Simulation summary

1. Hf2In3Ti4 (space group No. 12): DFT-PBEsol density of states within about 0.2 eV of the Fermi level 0.972 states/eV per atom, shear modulus (Hill average) 54.76 GPa, Young's modulus (Hill average) 141.2 GPa, Poisson's ratio (Hill average) 0.289, longitudinal speed of sound in a polycrystal 4.631 km/s, transverse speed of sound in a polycrystal 2.521 km/s
2. ZnGeAs2 (space group Ama2): SevenNet-l3i5 (machine-learned potential) volume 24 Å³/atom; vs observed: ZnGeAs2 (I-42d): volume = 22.40 Å³/atom (diffraction)
3. ZrTa2SiC4 (space group P3m1): optB88-vdW density of states within about 0.4 eV of the Fermi level 0.447 states/eV per atom
4. Ir2La5(001) surface (space group No. 15), film thickness 10.9 Å: DFT-PBEsol density of states within about 0.2 eV of the Fermi level 1.171 states/eV per atom
5. GeSe (space group No. 166), two-dimensional structure, 1L: DFT-HSE06 (remark: doubtful) electron affinity 3.1 eV; vs observed: GeSe (Pnma): electron affinity = 4.27 eV (ionisation energy less the band gap)
6. Au2Ga2Y(100) surface (space group No. 129), film thickness 4.3 Å: DFT-PBEsol (remark: doubtful: the cells may differ in a second way, such as a distortion that only some of them made, so their differences needn't come from the stated change) density of states within about 0.2 eV of the Fermi level 0.670 states/eV per atom
7. ZnAu2F8 (space group P21/c), Ag substituting for Zn, 1 in 4: DFT-PBEsol net spin moment of the cell 1 μB, largest spin moment on one atom 0.466 μB
8. P2Se4Zr5 (space group No. 12), neutral phosphorus antisite on the selenium site (P_Se) (6-fold site), supercell size: 33 atoms, reference: pure elements: rVV10 defect formation energy -0.1 eV
9. C2MoN4RuTa4 (space group No. 8): DFT-r2SCAN volume 12 Å³/atom
10. Se4Te3 (space group No. 12): HSE06+D3(BJ) calculated widest gap near the Fermi level 0.234 eV, calculated gap between filled and empty levels 0.234 eV
11. SeTeY2(110) surface (space group No. 99), film thickness 8.7 Å: DFT-HSE06 work function 2.7 eV
12. Fe5MnNi6 (space group No. 12): GAM density of states within about 0.4 eV of the Fermi level 0.746 states/eV per atom, spin polarisation near the Fermi level -59.84 %, largest spin moment on one atom 3.344 μB
13. La2PdGe2 (space group C2/m), Pt substituting for Pd, 1 in 6: r2SCAN+rVV10 (remark: doubtful: it includes the strain energy of another functional's geometry) substitution energy -0.5 eV
14. Ac2BrH2P (space group No. 164): r2SCAN+D3(BJ)-ATM+SOC calculated widest gap near the Fermi level 1.928 eV, calculated gap between filled and empty levels 1.928 eV
15. Hf2PtS3Se3 (space group Cm), sheet, 2 layers: optB88-vdW ionization energy 5.9 eV
16. Al3As3Ga3PSb2(010) surface (space group No. 8), film thickness 12.3 Å: DFT-r2SCAN surface energy 0.7 J/m2
17. C7GeSi6Sn2 (space group No. 8), neutral silicon vacancy (V_Si) (site 6 of 6), supercell size: 32 atoms, reference: pure elements: PET-OMAD-S (machine-learned potential) (remark: doubtful: the cell, or its vacuum, may be too small for this result) defect formation energy 5.7 eV
18. InCoTiSe3 (space group P21/m): HISS largest spin moment on one atom 1.941 μB
19. Au2Ca3Sb4Zn2 (space group No. 164), magnesium at the calcium position (Mg_Ca) (12-fold site), 1/9 substitution: PET-OMat-S (machine-learned potential) substitution energy 2.0 eV
20. ScRhAu2 (space group P4/mmm), W substituting for Sc, 1 in 8: TM (remark: doubtful: it includes the strain energy of another functional's geometry) substitution energy 4.7 eV
21. TaTi2, slab cut parallel to the (10-11) plane, approximately 9 Å thick, with Zr on the outermost Ti sites: DFT-r2SCAN density of states within about 0.2 eV of the Fermi level 1.409 states/eV per atom
22. Y3Cu3Al2In (space group Amm2): DFT-PBEsol volume 19 Å³/atom
23. HfS3SeTa (space group No. 6), two-dimensional structure, N = 3 layers: rVV10 density of states within about 0.2 eV of the Fermi level 0.405 states/eV per atom
24. RuCoCu (space group P-3m1): SevenNet-0 (machine-learned potential) (remark: without LO-TO splitting) top optical phonon 332 cm-1
25. ScSiTi(001) surface (space group No. 129), film thickness 21.5 Å: optPBE-vdW surface energy 1.1 J/m2
26. Ca3Ir2Zn3(001) surface (space group No. 63), film thickness 14.8 Å: DFT-r2SCAN mean distance to the nearest neighbour 2.657 Å, distance between the film's outermost nuclei 13.73 Å, shortest distance between two atoms 2.428 Å
27. Cd3Zn2TeSe4 (space group Cm): DFT-r2SCAN bulk modulus 53 GPa
28. La3TiBi5 (space group P63/mcm), K substituting for La, 1 in 12: DFT-r2SCAN lattice constant a 9.804 Å, lattice constant c 6.533 Å, mean distance from the doped site to its 13 nearest neighbours 3.661 Å, change in volume per atom 0.433 %
29. Mg2YAs2, (11-20) film, about 11 Å thick (on the ordered crystal's own axes), with Al for the outermost Mg: DFT-PBEsol work function 4.1 eV
30. Mo3S2SeTe3 (space group No. 8): optB86b-vdW calculated smallest direct gap 1.131 eV
31. RbSr2BiO5 (space group Immm), (100) surface, 6.3 Å film: r2SCAN+D3(BJ) electron affinity 2.9 eV
32. KMnTe2(100) surface (space group No. 119), film thickness 8.5 Å: DFT-PBEsol net moment 1.0 μB/atom